{"compound": "FrAgCu2S2", "space_group": "C2/m", "system": "C2/m order with 67% unlike pairs", "method": "r²SCAN", "length of lattice vector a [angstrom]": 9.882, "unit-cell parameter b [angstrom]": 5.355, "lattice constant c [angstrom]": 6.721, "theoretical density [g/cm^3]": 4.876, "mean nearest-neighbour distance [angstrom]": 2.446}
{"compound": "Cl2 O2 Sr2 Zn1", "space_group": "C2/m", "method": "HSE06", "length of lattice vector a [angstrom]": 11.50, "unit-cell parameter b [angstrom]": 3.946, "lattice constant c [angstrom]": 7.490, "theoretical density [g/cm^3]": 3.932, "mean nearest-neighbour distance [angstrom]": 2.342, "β (conventional cell) [°]": 121.4}
{"compound": "C₁₄H₃₀Cl₂N₄O₈", "space_group": "P1", "system": "external pressure of 4 GPa", "expt.": "C14H30Cl2N4O8 (P1): a = 6.733, b = 8.652, c = 8.876 Å (single crystal, 298 K, single-crystal XRD, on the paper's own axes)", "method": "rVV10", "length of lattice vector a [angstrom]": 6.452, "unit-cell parameter b [angstrom]": 8.081, "lattice constant c [angstrom]": 8.219, "theoretical density [g/cm^3]": 1.799, "mean nearest-neighbour distance [angstrom]": 1.161, "smallest first-neighbour distance of chlorine [angstrom]": 1.459}
{"compound": "Al1 Cs1 Te2", "space_group": "Immm", "system": "external pressure of 8 GPa", "method": "HSE06", "length of lattice vector a [angstrom]": 6.081, "unit-cell parameter b [angstrom]": 7.410, "lattice constant c [angstrom]": 10.96, "theoretical density [g/cm^3]": 5.583, "mean nearest-neighbour distance [angstrom]": 2.768}